Within r2SCAN+D3(BJ), BaSrTiRuO6 (F-43m) (+1.5% uniaxial strain along [111]) is found to have a net magnetization of 0.20 μB/atom.

V3HfCN3 (P4/mmm) was studied in PBEsol+SOC, where its net magnetization equals 0.00 μB/atom.

Within LDA, MnCo2In3 (P4/mmm) is found to have a net magnetization of 0.76 μB/atom.

Within LAK, W2CoPtNi2 (P4mm) is found to have a net magnetization of 0.49 μB/atom.

Ca2CrSbO6 (C2/m) (spins up-up-down) was studied in WC, where its net magnetization equals 0.10 μB/atom. As measured, Ca2CrSbO6 (P21/c) has a saturation moment per atom of 0.236 μB (powder, 5 K, magnetometry).

La2Co2O5 (Pbam) was studied in HSE06, where its net magnetization equals 0.67 μB/atom.

RuGaF6 (R-3) was studied in r2SCAN+D3(BJ), where its net magnetization equals 0.12 μB/atom.

Within HSE06, MnFeCo3Ni2Pd (C2/c) is found to have a net magnetization of 1.88 μB/atom.

Within LDA, Mo2Ta2S3Te5 (P3m1) (lattice fixed to that of Mo2V2S3Te5) is found to have a net magnetization of 0.00 μB/atom.

Fe2B (I4/mcm) (parallel spins) was studied in HSE06, where its net magnetization equals 1.65 μB/atom. Experimentally, Fe2B (CuAl2 type, I4/mcm) has a saturation moment per atom of 1.27 μB.

Within r2SCAN, TiV3Co8 (P-4m2) is found to have a net magnetization of 1.25 μB/atom.

Within rSCAN, BaAgCrTe3 (P2_1/m) (ferromagnetically ordered) is found to have a net magnetization of 0.50 μB/atom.

Within PBEsol, Nb2Fe3Ni (R-3m) (parallel spins) is found to have a net magnetization of 0.45 μB/atom.

CoAu5 (P4/mmm) (biaxial ε∥ = +0.75%, (001) plane) was studied in PBEsol, where its net magnetization equals 0.30 μB/atom.

Within r2SCAN-L, Fe4Ir (I4/m) is found to have a net magnetization of 2.18 μB/atom.

Cs2KMoBr6 (Fm-3m) was studied in DD-r2SCANH, where its net magnetization equals 0.30 μB/atom.